Calculated properties

Mg2CdFeO4 (space group P4/mmm, tetragonal), at 7.5 GPa / PBEsol / length of lattice vector a 3.936 Å / lattice parameter c 5.650 Å / ρ 5.329 g/cc / average nearest-neighbour interatomic distance 2.081 Å / smallest first-neighbour distance of magnesium 2.422 Å / longest Mg–X distance (X = first-shell neighbor) 2.423 Å
IrCS4 (space group P2_1/c, monoclinic), -0.75% uniaxial strain along [100] / PET-MAD-S 1.6 (machine-learned potential) / volume per atom 18.0 Å³ per atom
HfSeS (space group P-3m1), +1.5% biaxial strain in the (0001) plane / PET-MAD-S 1.6+D3(BJ) (machine-learned potential) / strain energy 4.802 meV/atom / average of the two in-plane principal stresses (tension taken as positive) 2.114 GPa
L10 TiGa, at 3 GPa / CHGNet 0.3.0 (machine-learned potential) / volume per atom 15.2 Å³ per atom
Mn3PtF8 (space group P-42m, tetragonal) / PET-OMat-S (machine-learned potential) (remark: without LO-TO splitting) / highest phonon wavenumber at q = 0 (without LO–TO splitting) 402 1/cm
4H-silicon carbide, -3% biaxial strain in the (0001) plane / PBEsol (remark: without LO-TO splitting) / highest phonon wavenumber at q = 0 (without LO–TO splitting) 940 1/cm [experiment: unstrained SiC (3C (zinc blende), F-43m): highest zone-centre phonon 797.5 cm⁻¹ (292 K, FTIR reflectance)]
La2VMoN4 (space group P-6m2, hexagonal), +3% biaxial strain in the (0001) plane / rSCAN / computed VBM–CBM gap 0.00 eV
MgZn3O4 (space group Cc, monoclinic) / rigid-ion Morse (force field) / volume per atom 11.7 Å³ per atom